GdNiAl (P-62m): calculated and measured properties

Lattice constant c
- calculated, PBEsol: 3.891 Å
- lab: 3.914 Å (polycrystal, powder X-ray diffraction)

Lattice constant a
- calculated, PBEsol: 6.896 Å
- lab: 7.013 Å (polycrystal, powder X-ray diffraction)